Simulation summary

tetragonal ScAl₄As₅ (space group I-4) / r²SCAN+SOC / volume: 24.0 Å³ per atom
tetragonal Mo₄WRu (space group P4/mmm) / PBEsol / volume: 15.1 Å³ per atom
tetragonal Ge₅Si (space group I-4m2), +0.8% biaxial strain in the (001) plane / Tersoff (force field) / volume: 22.4 Å³ per atom
hexagonal SrCu₂ (space group P6/mmm) / PBEsol / volume: 21.2 Å³ per atom
tetragonal Sc₄AsS₃ (space group I4/mmm) / PET-OMAD-S (machine-learned potential) / volume: 17.8 Å³ per atom
rhombohedral AgTaCl₆ (space group R-3), at 0.5 GPa / r²SCAN / volume: 24.5 Å³ per atom
rhombohedral LaBiAl₂O₆ (space group R3), +1% biaxial strain in the (0001) plane / r²SCAN / volume: 11.1 Å³ per atom
tetragonal VNi₂Si₂ (space group I4/mmm) / HSE06 / volume: 12.2 Å³ per atom
orthorhombic In₅NP₃As (space group Imm2) / PBEsol / volume: 23.6 Å³ per atom
cubic Co₇Cu (space group Fm-3m) / HSE06 / volume: 11.9 Å³ per atom
hexagonal Ti₄InGeN₂ (space group P-6m2) / LDA / volume: 12.9 Å³ per atom
trigonal PtPbPO₆ (space group P312) / optB88-vdW / volume: 12.6 Å³ per atom
monoclinic PtS₂Cl₂ (space group C2/m) / rev-vdW-DF2 / volume: 20.8 Å³ per atom
trigonal Ti₅VC₃ (space group P31m) / HSEsol / volume: 12.3 Å³ per atom
tetragonal Pt₃RhCu₂Al₆ (space group I4mm) / vdW-DF2 / volume: 15.2 Å³ per atom
tetragonal Cu₂ZnSnS₄ (space group I-42m) / PET-MAD-S 1.6 (machine-learned potential) / volume: 19.9 Å³ per atom [expt.: Cu2ZnSnS4 (I-4): volume 20.02 Å³/atom (293 K, diffraction)]
cubic TaPt₃ (space group Pm-3m) / OFR2 / volume: 15.5 Å³ per atom [expt.: TaPt3 (Pmmn): volume 15.39 Å³/atom (diffraction)]
trigonal Ge₂SnS₂Se₄ (space group P3m1) / r²SCAN+D3(BJ) / volume: 22.9 Å³ per atom
Y3GaN (space group Pm-3m), +0.8% uniaxial strain along [001] / r²SCAN-L / volume: 21.2 Å³ per atom
hexagonal Rb₂Ag₂SeTe (space group P-6m2), -3% biaxial strain in the (10-10) plane / HSE06 / volume: 31.4 Å³ per atom
orthorhombic AgPS (space group Pnma), -2.4% biaxial strain in the (001) plane / PET-OMAD-S (machine-learned potential) / volume: 19.6 Å³ per atom
lithium niobate-type ZnGeO₃ / r²SCAN / volume: 9.5 Å³ per atom
orthorhombic Sr₂MoH₂ (space group Fmmm) / HSE06 / volume: 24.2 Å³ per atom
half-Heusler NbRuSb (space group F-43m) / LDA / volume: 18.7 Å³ per atom